Calculated properties

At the BEEF-vdW level, CaBe2P2 (P-3m1) shows a volume per atom of 16 Å³/atom.

At the DFT-PBEsol level, rock-salt ZrN (Fm-3m, #225) (-2.4% uniaxial strain along [001]) shows a volume per atom of 12 Å³/atom. When unstrained ZrN (Fm-3m) is measured, the volume is 11.99 Å³/atom (diffraction).

At the PET-OMAD-S (machine-learned potential) level, chalcopyrite ZnSiP2 (I-42d) shows a volume per atom of 19 Å³/atom.

According to r2SCAN+SOC, hexagonal Ba3NAs (P63/mmc, #194) has a volume per atom of 31 Å³/atom.

At the DFT-r2SCAN level, tetragonal In4Cu3Ti (P4/mmm, #123) shows a volume per atom of 17 Å³/atom.

At the PET-MAD-S 1.6 (machine-learned potential) level, monoclinic TlHg2AgSe2S2 (Cm, #8) shows a volume per atom of 28 Å³/atom.

At the DFT-HSE06 level, orthorhombic InScLaN3 (Imm2, #44) shows a volume per atom of 15 Å³/atom.

According to DFT-HSE06, orthorhombic VTi3Si4 (Pmmm, #47) has a volume per atom of 14 Å³/atom.